formula	symmetry	case	method	remark	result	experiment
Ba4Zr3O10	I4/mmm	at 8 gigapascals	r2SCAN	-	volume 15.0 Å³/atom	-
C5H8Te3	C2/c	-	HSE06+D3	-	density 2.973 g/cm³; mean distance to the nearest neighbour 1.328 Å; lattice constant a 11.89 Å; lattice constant b 8.659 Å; lattice constant c 9.938 Å; β of the conventional cell 99.97 °	-
C6H2B2Cl2O4	P-1	at 4 gigapascals	LDA	-	mean electron effective mass 1.15 m_e	-
Cu2STe	R3m	-	SevenNet-l3i5 (machine-learned potential)	-	bulk modulus 68 GPa	-
Ti2W3O12	Pbcn	-	PBEsol	-	bulk modulus 64 GPa	-
Mn3Sn	Fm-3m	-	PBEsol	not the ground state	density of states within about 0.2 eV of the Fermi level 1.271 states/eV per atom; mean Fermi velocity 1.535 10⁵ m/s; spin polarisation near the Fermi level 22.31 %; largest spin moment on one atom 2.586 μB; energy relative to the P63/mmc structure 137.7 meV/atom	Mn3Sn (P63/mmc): ordered moment 2.54 μB (single crystal, for Mn, single-crystal neutron diffraction at 300 K)
YScIn2N4	I-4m2	in the unit cell of YScGa2N4	r2SCAN	-	mean electron effective mass 0.56 m_e	-
Pd5Cu	P-6m2	-	SevenNet-0 (machine-learned potential)	-	volume 14.9 Å³/atom	-